Relaxed structures from a DFT study of I on Te's site in CdTe (F-43m)

They can include metastable forms and reference structures, such as a clean host or a free molecule. Learned potentials proposed many of the starting structures, and made any amorphous part.

A periodic cell (Cd27ITe26, charge +1), relaxed in r2SCAN+rVV10:
54
Lattice="9.7754 0 -9.7754 0 9.7754 -9.7754 9.7754 9.7754 0" pbc="T T T"
I 11.405 11.388 -17.924
Te 14.682 14.672 -17.887
Te 17.917 17.909 -17.898
Te 11.382 8.133 -14.653
Te 8.137 11.377 -14.654
Te 17.922 14.669 -14.663
Te 14.67 17.922 -14.659
Te 14.683 11.433 -14.646
Te 11.446 14.671 -14.65
Cd 6.518 6.525 -13.034
Cd 9.787 9.793 -13.006
Cd 13.033 13.032 -12.997
Te 11.37 4.899 -11.424
Te 8.137 8.15 -11.415
Te 14.666 8.14 -11.402
Te 4.893 11.377 -11.412
Te 11.408 11.401 -11.391
Te 17.91 11.429 -11.421
Te 8.147 14.656 -11.406
Te 14.666 14.668 -11.408
Te 11.43 17.904 -11.414
Cd 9.78 6.565 -9.779
Cd 6.542 9.792 -9.765
Cd 13.038 9.776 -9.779
Cd 9.772 13.041 -9.778
Cd 16.257 13.028 -9.772
Cd 13.024 16.268 -9.763
Te 8.13 4.9 -8.191
Te 4.895 8.131 -8.173
Te 11.406 8.152 -8.148
Te 8.159 11.4 -8.145
Te 14.647 11.398 -8.149
Te 11.403 14.642 -8.147
Cd 3.261 3.265 -6.511
Cd 6.517 6.522 -6.514
Cd 13.036 6.561 -6.521
Cd 9.773 9.774 -6.516
Cd 16.268 9.791 -6.527
Cd 6.556 13.034 -6.521
Cd 9.79 16.273 -6.526
Cd 9.626 3.424 -6.374
Cd 3.393 9.658 -6.384
Te 4.89 4.881 -4.889
Te 8.15 8.134 -4.891
Te 11.401 11.396 -4.904
Cd 6.517 3.266 -3.255
Cd 3.273 6.524 -3.259
Cd 9.774 6.518 -3.257
Cd 6.523 9.764 -3.258
Cd 13.026 9.789 -3.284
Cd 9.783 13.033 -3.295
Cd 3.396 3.414 -0.137
Cd 9.657 9.663 -0.125
Cd 6.524 6.523 -0.005

A periodic cell (Cd27ITe26, charge -1), relaxed in r2SCAN+rVV10:
54
Lattice="9.7754 0 -9.7754 0 9.7754 -9.7754 9.7754 9.7754 0" pbc="T T T"
I 11.421 10.718 -17.935
Te 14.744 14.645 -17.93
Te 17.859 17.846 -17.875
Cd 6.685 9.938 -16.207
Cd 13.209 16.302 -16.212
Te 8.384 11.697 -14.866
Te 14.659 11.335 -14.7
Te 17.884 14.623 -14.691
Te 11.36 8.076 -14.562
Te 14.754 18.064 -14.643
Te 11.553 14.736 -14.491
Cd 6.537 6.557 -13.055
Cd 9.685 9.936 -13.149
Cd 6.535 12.8 -13.053
Cd 13.089 12.947 -12.975
Cd 3.399 9.936 -12.94
Te 11.287 4.928 -11.551
Te 8.093 8.285 -11.466
Te 8.137 14.582 -11.459
Te 11.473 17.874 -11.524
Te 14.69 8.099 -11.392
Te 11.419 11.337 -11.382
Te 17.934 11.345 -11.412
Te 14.729 14.629 -11.422
Te 4.703 11.699 -11.236
Cd 9.627 6.535 -9.877
Cd 6.392 9.935 -9.9
Cd 9.784 13.028 -9.789
Cd 16.288 12.972 -9.764
Cd 6.567 16.216 -9.8
Cd 13.034 16.263 -9.826
Cd 13.011 9.683 -9.734
Cd 12.206 3.989 -9.076
Te 8.044 4.908 -8.178
Te 11.413 7.976 -8.156
Te 4.963 8.076 -8.237
Te 8.177 11.332 -8.175
Te 11.419 14.648 -8.16
Te 14.661 11.336 -8.146
Cd 10.461 3.924 -7.069
Cd 9.822 9.684 -6.569
Cd 6.54 12.967 -6.564
Cd 0.024 6.494 -6.505
Cd 6.456 6.457 -6.51
Cd 13.05 13.021 -6.524
Cd 3.425 9.416 -6.359
Te 4.906 4.807 -4.852
Te 8.129 8.098 -4.925
Te 11.419 11.333 -4.928
Cd 9.73 6.494 -3.258
Cd 6.52 9.734 -3.274
Cd 9.755 12.96 -3.344
Cd 3.31 6.469 -3.249
Cd 9.622 9.442 -0.188

A periodic cell (Cd27ITe26, atomic moments summing to 0.5 μB), relaxed in r2SCAN+rVV10:
54
Lattice="9.7754 0 -9.7754 0 9.7754 -9.7754 9.7754 9.7754 0" pbc="T T T"
I 11.418 10.754 -17.923
Te 14.689 14.651 -17.868
Te 17.85 17.803 -17.908
Cd 6.636 9.89 -16.294
Cd 13.183 16.41 -16.23
Te 8.326 11.605 -14.854
Te 14.666 11.354 -14.677
Te 17.914 14.63 -14.661
Te 11.528 14.704 -14.653
Te 11.389 8.022 -14.597
Te 14.749 18.086 -14.617
Cd 9.779 9.892 -13.159
Cd 6.547 6.566 -13.063
Cd 9.789 16.242 -13.063
Cd 6.511 12.867 -13.029
Cd 13.058 13.013 -13.016
Cd 3.401 9.963 -12.916
Te 8.098 8.317 -11.498
Te 8.152 14.598 -11.464
Te 14.706 14.658 -11.452
Te 11.495 17.859 -11.518
Te 11.346 4.889 -11.434
Te 14.672 8.107 -11.424
Te 11.421 11.381 -11.413
Te 17.935 11.367 -11.411
Te 4.697 11.721 -11.21
Cd 9.716 6.65 -9.921
Cd 6.403 9.963 -9.908
Cd 13.028 9.74 -9.777
Cd 9.766 13.02 -9.789
Cd 16.269 13.012 -9.796
Cd 6.495 16.194 -9.839
Cd 13.044 16.26 -9.792
Cd 12.168 3.902 -8.918
Te 8.134 4.93 -8.285
Te 5.007 8.068 -8.248
Te 11.422 8.073 -8.159
Te 8.155 11.356 -8.163
Te 14.664 11.374 -8.169
Te 11.426 14.619 -8.171
Cd 10.058 3.515 -6.805
Cd 3.272 3.241 -6.513
Cd 6.556 6.456 -6.534
Cd 9.809 9.746 -6.544
Cd 6.549 12.99 -6.526
Cd 9.794 16.234 -6.539
Cd 3.518 9.387 -6.319
Te 4.945 4.818 -4.903
Te 8.166 8.099 -4.912
Te 11.425 11.357 -4.897
Cd 6.542 9.737 -3.277
Cd 9.793 12.997 -3.294
Cd 3.324 6.413 -3.246
Cd 9.575 9.41 -0.245

A periodic cell (Cd64ITe63, charge +1), relaxed in r2SCAN+rVV10:
128
Lattice="-13.0339 0 13.0339 0 13.0339 13.0339 -13.0339 13.0339 0" pbc="T T T"
Cd -6.522 6.516 0.004
Cd -6.529 3.269 3.268
Cd -9.767 6.507 3.267
Cd -6.514 9.771 3.262
Cd -0.154 3.424 3.409
Cd -9.635 12.907 3.399
Te -4.884 4.89 4.886
Te -8.145 8.146 4.889
Te -11.431 11.399 4.898
Te -14.674 14.638 4.898
Cd -6.521 0.005 6.514
Cd -9.767 3.268 6.506
Cd -3.267 3.263 6.525
Cd -13.03 6.517 6.512
Cd -6.514 6.517 6.519
Cd 0 6.527 6.524
Cd -16.292 9.78 6.516
Cd -9.77 9.771 6.522
Cd -3.258 9.773 6.519
Cd -6.506 13.029 6.527
Cd -13.027 13.044 6.554
Cd -9.778 16.289 6.56
Te -8.147 4.888 8.15
Te -4.887 8.144 8.146
Te -11.41 8.151 8.144
Te -14.668 11.408 8.148
Te -8.144 11.402 8.147
Te -17.924 14.66 8.147
Te -14.662 17.923 8.142
Te -11.405 14.665 8.171
Cd -6.513 3.262 9.771
Cd -16.296 6.522 9.772
Cd -9.773 6.529 9.765
Cd -3.26 6.517 9.774
Cd -19.553 9.779 9.776
Cd -13.034 9.783 9.773
Cd -6.513 9.773 9.776
Cd -0.004 9.769 9.772
Cd -16.292 13.04 9.779
Cd -9.768 13.025 9.785
Cd -3.263 13.027 9.77
Cd -13.044 16.303 9.787
Cd -6.52 16.289 9.779
Cd -9.779 19.55 9.781
Te -11.441 4.905 11.388
Te -8.146 8.143 11.405
Te -14.671 8.157 11.397
Te -17.922 11.406 11.401
Te -11.41 11.406 11.404
Te -4.884 11.404 11.408
Te -21.174 14.638 11.397
Te -14.663 14.661 11.407
Te -8.149 14.664 11.405
Te -17.926 17.921 11.405
Te -11.402 17.919 11.408
Te -14.664 21.179 11.406
Cd -9.632 3.418 12.889
Cd -0.129 12.909 12.902
Cd -6.507 6.528 13.033
Cd -13.03 6.567 13.034
Cd -16.295 9.783 13.034
Cd -9.767 9.789 13.023
Cd -3.26 9.772 13.032
Cd -19.517 13.043 13.041
Cd -13.032 13.036 13.036
Cd -6.528 13.027 13.026
Cd -16.282 16.303 13.025
Cd -9.779 16.288 13.037
Cd -3.301 16.287 13.034
Cd -13.041 19.541 13.027
Cd -9.782 22.774 13.041
Te -14.679 4.907 14.624
Te -21.173 11.397 14.636
Te -17.925 8.151 14.657
Te -11.405 8.173 14.662
Te -14.665 11.406 14.658
Te -8.146 11.405 14.665
I -24.437 14.673 14.669
Te -17.9 14.665 14.662
Te -11.405 14.659 14.664
Te -4.912 14.665 14.663
Te -21.165 17.939 14.698
Te -14.66 17.919 14.666
Te -8.149 17.919 14.66
Te -17.917 21.183 14.668
Te -11.405 21.159 14.664
Te -14.669 24.433 14.692
Cd -16.301 6.529 16.292
Cd -9.778 6.566 16.287
Cd -13.044 9.789 16.3
Cd -6.515 9.782 16.289
Cd -16.284 13.025 16.299
Cd -9.777 13.035 16.29
Cd -3.295 13.043 16.285
Cd -19.508 16.291 16.29
Cd -13.031 16.288 16.289
Cd -16.286 19.551 16.289
Cd -13.027 22.777 16.287
Te -14.662 8.143 17.92
Te -17.923 11.401 17.922
Te -11.402 11.405 17.92
Te -21.162 14.698 17.939
Te -14.663 14.663 17.918
Te -8.149 14.66 17.92
Te -24.401 17.938 17.935
Te -17.916 17.929 17.927
Te -11.408 17.919 17.919
Te -21.174 21.19 17.926
Te -14.665 21.181 17.925
Te -17.924 24.44 17.925
Cd -13.041 13.027 19.539
Cd -16.289 16.289 19.548
Cd -9.779 9.78 19.55
Cd -19.548 19.557 19.553
Te -14.66 11.403 21.181
Te -17.918 14.668 21.183
Te -11.405 14.665 21.158
Te -21.175 17.929 21.185
Te -14.668 17.929 21.175
Te -24.433 21.182 21.183
Te -17.922 21.189 21.18
Te -21.178 24.438 21.177
Cd -9.783 13.042 22.773
Cd -13.033 16.289 22.768
Te -14.674 14.693 24.427
Te -17.927 17.928 24.433
Te -21.177 21.179 24.436
Te -24.41 24.43 24.43

A periodic cell (Cd27ITe26, charge +1), relaxed in HSE06:
54
Lattice="9.7754 0 -9.7754 0 9.7754 -9.7754 9.7754 9.7754 0" pbc="T T T"
I 11.405 11.388 -17.924
Te 14.682 14.672 -17.887
Te 17.917 17.909 -17.898
Te 11.382 8.133 -14.653
Te 8.137 11.377 -14.654
Te 17.922 14.669 -14.663
Te 14.67 17.922 -14.659
Te 14.683 11.433 -14.646
Te 11.446 14.671 -14.65
Cd 6.518 6.525 -13.034
Cd 9.787 9.793 -13.006
Cd 13.033 13.032 -12.997
Te 11.37 4.899 -11.424
Te 8.137 8.15 -11.415
Te 14.666 8.14 -11.402
Te 4.893 11.377 -11.412
Te 11.408 11.401 -11.391
Te 17.91 11.429 -11.421
Te 8.147 14.656 -11.406
Te 14.666 14.668 -11.408
Te 11.43 17.904 -11.414
Cd 9.78 6.565 -9.779
Cd 6.542 9.792 -9.765
Cd 13.038 9.776 -9.779
Cd 9.772 13.041 -9.778
Cd 16.257 13.028 -9.772
Cd 13.024 16.268 -9.763
Te 8.13 4.9 -8.191
Te 4.895 8.131 -8.173
Te 11.406 8.152 -8.148
Te 8.159 11.4 -8.145
Te 14.647 11.398 -8.149
Te 11.403 14.642 -8.147
Cd 3.261 3.265 -6.511
Cd 6.517 6.522 -6.514
Cd 13.036 6.561 -6.521
Cd 9.773 9.774 -6.516
Cd 16.268 9.791 -6.527
Cd 6.556 13.034 -6.521
Cd 9.79 16.273 -6.526
Cd 9.626 3.424 -6.374
Cd 3.393 9.658 -6.384
Te 4.89 4.881 -4.889
Te 8.15 8.134 -4.891
Te 11.401 11.396 -4.904
Cd 6.517 3.266 -3.255
Cd 3.273 6.524 -3.259
Cd 9.774 6.518 -3.257
Cd 6.523 9.764 -3.258
Cd 13.026 9.789 -3.284
Cd 9.783 13.033 -3.295
Cd 3.396 3.414 -0.137
Cd 9.657 9.663 -0.125
Cd 6.524 6.523 -0.005

A periodic cell (Cd27ITe26, net moment 1 μB), relaxed in HSE06:
54
Lattice="9.7754 0 -9.7754 0 9.7754 -9.7754 9.7754 9.7754 0" pbc="T T T"
I 11.379 11.375 -17.945
Te 14.674 14.658 -17.892
Te 17.908 17.897 -17.901
Te 11.382 8.134 -14.652
Te 8.135 11.38 -14.667
Te 14.669 11.428 -14.658
Te 11.443 14.66 -14.664
Te 17.919 14.664 -14.66
Te 14.669 17.919 -14.665
Cd 6.518 6.526 -13.035
Cd 9.786 9.8 -13.019
Cd 13.036 13.035 -12.997
Te 11.38 4.9 -11.427
Te 8.146 8.15 -11.421
Te 14.67 8.14 -11.402
Te 4.897 11.374 -11.414
Te 11.405 11.404 -11.392
Te 17.904 11.431 -11.428
Te 8.145 14.657 -11.416
Te 14.664 14.673 -11.407
Te 11.431 17.896 -11.427
Cd 9.782 6.559 -9.788
Cd 6.552 9.788 -9.774
Cd 13.037 9.774 -9.783
Cd 9.767 13.049 -9.782
Cd 16.261 13.035 -9.775
Cd 6.517 16.283 -9.778
Cd 13.025 16.277 -9.759
Te 8.134 4.903 -8.191
Te 4.9 8.137 -8.176
Te 11.408 8.148 -8.151
Te 14.649 11.4 -8.154
Te 8.162 11.4 -8.146
Te 11.402 14.643 -8.144
Cd 3.266 3.267 -6.511
Cd 6.518 6.523 -6.518
Cd 13.039 6.551 -6.524
Cd 9.776 9.771 -6.518
Cd 16.267 9.786 -6.532
Cd 6.552 13.028 -6.517
Cd 9.787 16.275 -6.519
Cd 9.643 3.398 -6.406
Cd 3.371 9.663 -6.407
Te 4.897 4.882 -4.891
Te 8.15 8.136 -4.893
Te 11.405 11.396 -4.905
Cd 6.518 3.257 -3.26
Cd 3.279 6.526 -3.264
Cd 9.781 6.508 -3.274
Cd 6.516 9.771 -3.267
Cd 13.034 9.788 -3.285
Cd 9.788 13.035 -3.292
Cd 3.376 3.389 -0.128
Cd 9.639 9.641 -0.146

A periodic cell (Cd27ITe26, charge -1), relaxed in HSE06:
54
Lattice="9.7754 0 -9.7754 0 9.7754 -9.7754 9.7754 9.7754 0" pbc="T T T"
I 11.425 10.694 -17.937
Te 14.747 14.663 -17.91
Te 17.863 17.847 -17.879
Cd 6.669 9.926 -16.214
Cd 13.203 16.313 -16.204
Te 8.361 11.655 -14.851
Te 14.661 11.339 -14.692
Te 17.889 14.623 -14.679
Te 11.359 8.068 -14.571
Te 14.751 18.055 -14.632
Te 11.551 14.744 -14.502
Cd 6.535 6.552 -13.055
Cd 9.7 9.923 -13.14
Cd 6.539 12.825 -13.054
Cd 3.386 9.924 -12.953
Cd 13.079 12.958 -12.981
Te 11.287 4.936 -11.545
Te 8.09 8.279 -11.476
Te 11.476 17.868 -11.519
Te 14.687 8.105 -11.401
Te 11.427 11.339 -11.38
Te 17.934 11.348 -11.412
Te 8.145 14.593 -11.444
Te 14.719 14.631 -11.43
Te 4.735 11.65 -11.264
Cd 9.634 6.548 -9.886
Cd 6.405 9.925 -9.893
Cd 9.787 13.021 -9.787
Cd 16.284 12.979 -9.766
Cd 6.557 16.226 -9.802
Cd 13.039 16.261 -9.818
Cd 13.013 9.682 -9.732
Cd 12.218 3.986 -9.068
Te 8.041 4.93 -8.196
Te 11.414 7.985 -8.153
Te 4.963 8.08 -8.233
Te 8.175 11.337 -8.172
Te 11.419 14.64 -8.162
Te 14.66 11.342 -8.148
Cd 10.437 3.912 -7.074
Cd 9.819 9.685 -6.571
Cd 6.543 12.971 -6.559
Cd 6.464 6.469 -6.507
Cd 13.045 13.017 -6.526
Cd 9.793 16.262 -6.512
Cd 3.431 9.423 -6.356
Te 4.902 4.815 -4.867
Te 8.134 8.104 -4.916
Te 11.409 11.335 -4.93
Cd 3.304 6.468 -3.251
Cd 9.74 6.493 -3.258
Cd 6.523 9.744 -3.273
Cd 9.761 12.966 -3.335
Cd 9.622 9.446 -0.189

A periodic cell (Cd27ITe26, net moment 1 μB), relaxed in HSE06:
54
Lattice="9.7754 0 -9.7754 0 9.7754 -9.7754 9.7754 9.7754 0" pbc="T T T"
I 11.409 10.797 -17.918
Te 14.67 14.654 -17.856
Te 17.853 17.799 -17.919
Cd 6.631 9.876 -16.302
Cd 13.185 16.423 -16.222
Te 8.319 11.572 -14.839
Te 14.669 11.349 -14.674
Te 17.915 14.63 -14.662
Te 11.539 14.708 -14.657
Te 11.398 8.023 -14.602
Te 14.754 18.08 -14.618
Cd 9.789 9.878 -13.153
Cd 6.549 6.564 -13.062
Cd 9.789 16.242 -13.069
Cd 6.523 12.89 -13.039
Cd 13.06 13.004 -13.018
Cd 3.384 9.946 -12.931
Te 8.099 8.311 -11.502
Te 8.157 14.607 -11.452
Te 14.705 14.658 -11.454
Te 11.485 17.856 -11.511
Te 11.33 4.893 -11.418
Te 14.674 8.113 -11.42
Te 11.424 11.378 -11.414
Te 17.932 11.356 -11.413
Te 4.745 11.672 -11.255
Cd 9.705 6.662 -9.925
Cd 6.418 9.945 -9.893
Cd 13.03 9.737 -9.779
Cd 9.772 13.017 -9.788
Cd 16.272 13.007 -9.802
Cd 6.484 16.194 -9.835
Cd 13.045 16.259 -9.792
Cd 12.182 3.888 -8.935
Te 8.143 4.933 -8.287
Te 4.995 8.071 -8.233
Te 11.422 8.082 -8.164
Te 8.16 11.364 -8.161
Te 14.667 11.375 -8.174
Te 11.424 14.623 -8.171
Cd 10.04 3.517 -6.782
Cd 6.559 6.46 -6.533
Cd 9.809 9.744 -6.545
Cd 6.546 12.984 -6.522
Cd 13.044 13.015 -6.52
Cd 9.794 16.237 -6.539
Cd 3.496 9.414 -6.333
Te 4.933 4.828 -4.907
Te 8.168 8.106 -4.913
Te 11.419 11.366 -4.9
Cd 6.541 9.739 -3.277
Cd 9.785 12.991 -3.289
Cd 3.321 6.418 -3.233
Cd 9.591 9.431 -0.227

A periodic cell (Cd27ITe26, charge +1), relaxed in DD-RSH-CAM:
54
Lattice="9.7754 0 -9.7754 0 9.7754 -9.7754 9.7754 9.7754 0" pbc="T T T"
I 11.405 11.388 -17.924
Te 14.682 14.672 -17.887
Te 17.917 17.909 -17.898
Te 11.382 8.133 -14.653
Te 8.137 11.377 -14.654
Te 17.922 14.669 -14.663
Te 14.67 17.922 -14.659
Te 14.683 11.433 -14.646
Te 11.446 14.671 -14.65
Cd 6.518 6.525 -13.034
Cd 9.787 9.793 -13.006
Cd 13.033 13.032 -12.997
Te 11.37 4.899 -11.424
Te 8.137 8.15 -11.415
Te 14.666 8.14 -11.402
Te 4.893 11.377 -11.412
Te 11.408 11.401 -11.391
Te 17.91 11.429 -11.421
Te 8.147 14.656 -11.406
Te 14.666 14.668 -11.408
Te 11.43 17.904 -11.414
Cd 9.78 6.565 -9.779
Cd 6.542 9.792 -9.765
Cd 13.038 9.776 -9.779
Cd 9.772 13.041 -9.778
Cd 16.257 13.028 -9.772
Cd 13.024 16.268 -9.763
Te 8.13 4.9 -8.191
Te 4.895 8.131 -8.173
Te 11.406 8.152 -8.148
Te 8.159 11.4 -8.145
Te 14.647 11.398 -8.149
Te 11.403 14.642 -8.147
Cd 3.261 3.265 -6.511
Cd 6.517 6.522 -6.514
Cd 13.036 6.561 -6.521
Cd 9.773 9.774 -6.516
Cd 16.268 9.791 -6.527
Cd 6.556 13.034 -6.521
Cd 9.79 16.273 -6.526
Cd 9.626 3.424 -6.374
Cd 3.393 9.658 -6.384
Te 4.89 4.881 -4.889
Te 8.15 8.134 -4.891
Te 11.401 11.396 -4.904
Cd 6.517 3.266 -3.255
Cd 3.273 6.524 -3.259
Cd 9.774 6.518 -3.257
Cd 6.523 9.764 -3.258
Cd 13.026 9.789 -3.284
Cd 9.783 13.033 -3.295
Cd 3.396 3.414 -0.137
Cd 9.657 9.663 -0.125
Cd 6.524 6.523 -0.005

A periodic cell (Cd27ITe26, charge -1), relaxed in DD-RSH-CAM:
54
Lattice="9.7754 0 -9.7754 0 9.7754 -9.7754 9.7754 9.7754 0" pbc="T T T"
I 11.425 10.695 -17.937
Te 14.751 14.657 -17.916
Te 17.861 17.85 -17.875
Cd 6.675 9.933 -16.211
Cd 13.205 16.306 -16.204
Te 8.376 11.676 -14.865
Te 14.659 11.342 -14.695
Te 17.888 14.623 -14.679
Te 11.356 8.071 -14.567
Te 14.751 18.061 -14.634
Te 11.55 14.742 -14.495
Cd 6.535 6.554 -13.055
Cd 9.697 9.929 -13.146
Cd 6.537 12.815 -13.053
Cd 13.079 12.955 -12.979
Cd 3.391 9.932 -12.946
Te 11.289 4.932 -11.551
Te 8.091 8.285 -11.476
Te 11.479 17.871 -11.523
Te 14.688 8.108 -11.4
Te 11.425 11.336 -11.379
Te 17.936 11.35 -11.41
Te 8.142 14.588 -11.448
Te 14.721 14.631 -11.431
Te 4.713 11.677 -11.244
Cd 9.632 6.542 -9.887
Cd 6.398 9.933 -9.897
Cd 9.786 13.021 -9.787
Cd 16.282 12.976 -9.765
Cd 6.559 16.226 -9.804
Cd 13.039 16.261 -9.82
Cd 13.011 9.68 -9.73
Cd 12.227 3.965 -9.077
Te 8.036 4.926 -8.191
Te 11.414 7.976 -8.153
Te 4.965 8.083 -8.238
Te 8.176 11.334 -8.173
Te 11.419 14.64 -8.162
Te 14.659 11.339 -8.146
Cd 10.435 3.898 -7.07
Cd 9.821 9.683 -6.572
Cd 6.544 12.969 -6.561
Cd 6.461 6.469 -6.505
Cd 13.045 13.016 -6.525
Cd 9.792 16.262 -6.511
Cd 3.429 9.424 -6.358
Te 4.905 4.81 -4.863
Te 8.133 8.107 -4.917
Te 11.412 11.332 -4.93
Cd 3.307 6.468 -3.251
Cd 9.737 6.494 -3.257
Cd 6.523 9.747 -3.273
Cd 9.762 12.963 -3.338
Cd 9.623 9.447 -0.187

A periodic cell (Cd27ITe26, net moment 1 μB), relaxed in DD-RSH-CAM:
54
Lattice="9.7754 0 -9.7754 0 9.7754 -9.7754 9.7754 9.7754 0" pbc="T T T"
I 11.379 11.375 -17.945
Te 14.674 14.658 -17.892
Te 17.908 17.897 -17.901
Te 11.382 8.134 -14.652
Te 8.135 11.38 -14.667
Te 14.669 11.428 -14.658
Te 11.443 14.66 -14.664
Te 17.919 14.664 -14.66
Te 14.669 17.919 -14.665
Cd 6.518 6.526 -13.035
Cd 9.786 9.8 -13.019
Cd 13.036 13.035 -12.997
Te 11.38 4.9 -11.427
Te 8.146 8.15 -11.421
Te 14.67 8.14 -11.402
Te 4.897 11.374 -11.414
Te 11.405 11.404 -11.392
Te 17.904 11.431 -11.428
Te 8.145 14.657 -11.416
Te 14.664 14.673 -11.407
Te 11.431 17.896 -11.427
Cd 9.782 6.559 -9.788
Cd 6.552 9.788 -9.774
Cd 13.037 9.774 -9.783
Cd 9.767 13.049 -9.782
Cd 16.261 13.035 -9.775
Cd 6.517 16.283 -9.778
Cd 13.025 16.277 -9.759
Te 8.134 4.903 -8.191
Te 4.9 8.137 -8.176
Te 11.408 8.148 -8.151
Te 14.649 11.4 -8.154
Te 8.162 11.4 -8.146
Te 11.402 14.643 -8.144
Cd 3.266 3.267 -6.511
Cd 6.518 6.523 -6.518
Cd 13.039 6.551 -6.524
Cd 9.776 9.771 -6.518
Cd 16.267 9.786 -6.532
Cd 6.552 13.028 -6.517
Cd 9.787 16.275 -6.519
Cd 9.643 3.398 -6.406
Cd 3.371 9.663 -6.407
Te 4.897 4.882 -4.891
Te 8.15 8.136 -4.893
Te 11.405 11.396 -4.905
Cd 6.518 3.257 -3.26
Cd 3.279 6.526 -3.264
Cd 9.781 6.508 -3.274
Cd 6.516 9.771 -3.267
Cd 13.034 9.788 -3.285
Cd 9.788 13.035 -3.292
Cd 3.376 3.389 -0.128
Cd 9.639 9.641 -0.146

A periodic cell (Cd27ITe26, net moment 1 μB), relaxed in DD-RSH-CAM:
54
Lattice="9.7754 0 -9.7754 0 9.7754 -9.7754 9.7754 9.7754 0" pbc="T T T"
I 11.411 10.794 -17.919
Te 14.674 14.649 -17.861
Te 17.851 17.799 -17.918
Cd 6.634 9.878 -16.301
Cd 13.189 16.421 -16.221
Te 8.321 11.58 -14.841
Te 14.666 11.352 -14.676
Te 17.915 14.63 -14.661
Te 11.539 14.706 -14.657
Te 11.396 8.022 -14.599
Te 14.754 18.086 -14.615
Cd 9.788 9.88 -13.156
Cd 6.549 6.564 -13.063
Cd 9.79 16.241 -13.069
Cd 6.517 12.881 -13.033
Cd 13.06 13.003 -13.017
Cd 3.389 9.954 -12.923
Te 8.097 8.318 -11.502
Te 8.155 14.605 -11.456
Te 14.705 14.659 -11.455
Te 11.489 17.859 -11.514
Te 11.335 4.889 -11.421
Te 14.675 8.115 -11.42
Te 11.423 11.377 -11.413
Te 17.934 11.359 -11.41
Te 4.722 11.698 -11.232
Cd 9.704 6.661 -9.929
Cd 6.41 9.953 -9.897
Cd 13.029 9.735 -9.778
Cd 9.771 13.017 -9.788
Cd 16.271 13.006 -9.802
Cd 6.483 16.193 -9.837
Cd 13.045 16.259 -9.793
Cd 12.193 3.871 -8.946
Te 8.144 4.931 -8.288
Te 4.998 8.073 -8.238
Te 11.422 8.075 -8.163
Te 8.16 11.361 -8.162
Te 14.666 11.374 -8.173
Te 11.424 14.623 -8.171
Cd 10.042 3.508 -6.785
Cd 6.559 6.459 -6.534
Cd 9.81 9.742 -6.546
Cd 6.547 12.982 -6.523
Cd 13.044 13.014 -6.519
Cd 9.793 16.236 -6.539
Cd 3.494 9.415 -6.336
Te 4.937 4.825 -4.905
Te 8.167 8.108 -4.912
Te 11.421 11.363 -4.899
Cd 6.54 9.743 -3.277
Cd 9.785 12.99 -3.29
Cd 3.322 6.416 -3.232
Cd 9.594 9.432 -0.224
